{"formula": "Mg3Au2", "sg": "No. 127", "xc": "DFT (r2SCAN)", "solar absorptance αs (flat surface) [%]": 14, "localised surface plasmon Q factor (−ε1/ε2) for 250 nm light": 0.59, "optical reflectance for 250 nm light [%]": 40, "T_vis (daylight, 10 nm thick film) [%]": 30}
{"formula": "Bi2PoTe2", "sg": "R-3m", "xc": "r2SCAN+D4", "average volume per atom [Å^3/atom]": 36.2}
{"formula": "PtIn2I6", "sg": "R-3", "xc": "r2SCAN+rVV10", "ρ_calc [g cm⁻³]": 6.07, "atomisation energy per atom [eV atom⁻¹]": 2.57}
{"formula": "YPaIr2Ge4", "sg": "No. 71", "xc": "DFT (PBEsol)", "computed electronic band gap [eV]": 0.00}
{"formula": "LiPdSb", "sg": "No. 216", "xc": "linear response in PBEsol", "λ": 0.53}
{"formula": "LiMgIn", "sg": "No. 194", "xc": "DFT (PBEsol)", "ρ_calc [g cm⁻³]": 4.05, "N(EF) [per eV per atom]": 0.33}
{"formula": "CsRbCl2F2", "sg": "I4mm", "xc": "hybrid DFT (HSE06)", "computed electronic band gap [eV]": 4.66}
{"formula": "M'-YTaO4", "xc": "hybrid DFT (HSE06)", "optical permittivity ε_opt": 4.07, "frequency of the lowest-lying optic mode at the zone centre [cm-1]": 116, "maximum zone-center phonon frequency with LO-TO splitting [cm-1]": 843}
{"formula": "Li10PbSi2O10", "sg": "No. 12", "xc": "DFT (r2SCAN)", "net magnetization [μB per atom]": 0.00}
{"formula": "YAuAl3", "sg": "No. 107", "xc": "DFT (r2SCAN)", "lowest principal value of ρe-ph at room temperature from the r2SCAN functional [micro-ohm cm]": 15.15, "r2SCAN electrical resistivity anisotropy ratio (max/min)": 1.81, "Ziman resistivity ρe-ph at T = 77 K (r²SCAN) [micro-ohm cm]": 2.98, "temperature coefficient of resistivity (TCR) due to electron-phonon scattering at room temperature, calculated with r2SCAN [% per K]": 0.366, "Drude momentum relaxation time at room temperature calculated with r²SCAN [fs]": 15.0, "r2SCAN plasma frequency [eV]": 4.28}
{"formula": "Zr2Ir", "sg": "No. 140", "xc": "r2SCAN+rVV10", "ρ_calc [g cm⁻³]": 10.29, "ΔE vs. competing phases [meV/atom]": 29, "atomisation energy per atom [eV atom⁻¹]": 7.23, "N(EF) [per eV per atom]": 1.01}
{"formula": "Li2BaGeS4", "sg": "No. 121", "xc": "DFT (r2SCAN)", "ρ_calc [g cm⁻³]": 3.23, "ΔE vs. competing phases [meV/atom]": -23, "atomisation energy per atom [eV atom⁻¹]": 4.07, "experiment": "density = 3.303 g/cm³ (tetragonal, X-ray density)"}
{"formula": "RbBaSb", "sg": "No. 194", "case": "temperature: 300", "xc": "Boltzmann equation in r2SCAN+rVV10", "direction-averaged lattice thermal conductivity κL at room temperature from dispersion-corrected r2SCAN [W/(m K)]": 1.21}
{"formula": "MgSO4", "sg": "I41/amd", "xc": "hybrid DFT (HSE06)", "computed electronic band gap [eV]": 7.94}
{"formula": "RaBaPt2", "sg": "No. 187", "xc": "DFT (PBEsol)", "net magnetization [μB per atom]": 0.00}
{"formula": "YPt2B2C", "sg": "No. 139", "xc": "anisotropic Eliashberg theory in PBEsol", "superconducting critical temperature Tc (anisotropic Migdal–Eliashberg) [K]": 16.9, "experiment": "superconducting temperature = 10 K (LuNi2B2C type)"}
{"formula": "MnMoN2", "sg": "No. 194", "xc": "DFT (r2SCAN)", "site magnetic moment (max.) [μB]": 3.92, "spontaneous magnetization [T]": 0.00, "energetic preference for ferromagnetism over the lowest-lying alternative ordering [meV per magnetic atom]": -166}
{"formula": "RbAlO2", "sg": "No. 122", "xc": "hybrid DFT (HSE06)", "computed minimum vertical gap between the valence and conduction bands [eV]": 5.73}
{"formula": "WOSCl", "sg": "C2", "xc": "r2SCAN, at 0 K, by one route", "Ps [μC/cm2]": 25.9}
{"formula": "InSn3Te4", "sg": "Pm-3m", "xc": "DFT (PBE)", "net magnetization [μB per atom]": 0.00}
{"formula": "Nd2W2O7(TeO3)2", "sg": "No. 2", "xc": "DFT (r2SCAN)", "average volume per atom [Å^3/atom]": 14.0, "experiment": "volume = 13.75 Å³/atom (293 K, diffraction)"}
{"formula": "NiO2", "sg": "No. 58", "xc": "r2SCAN+rVV10", "enthalpy of formation [eV atom⁻¹]": -0.86}
{"formula": "Tl2TeCl6", "sg": "No. 225", "xc": "DFT (r2SCAN)", "electron density-of-states effective mass [m_e]": 1.537, "lightest principal electron mass [m_e]": 0.591, "electron effective mass in the heaviest direction [m_e]": 0.591, "splitting between the lowest and next conduction bands at the conduction band minimum [eV]": 1.10, "hole density-of-states effective mass [m_e]": 10.128, "smallest principal effective mass of holes [m_e]": 2.809}
{"formula": "double perovskite Cs2NaYI6", "sg": "No. 225", "xc": "time-dependent LDA", "TDDFT principal electron energy-loss peak position [eV]": 17.4}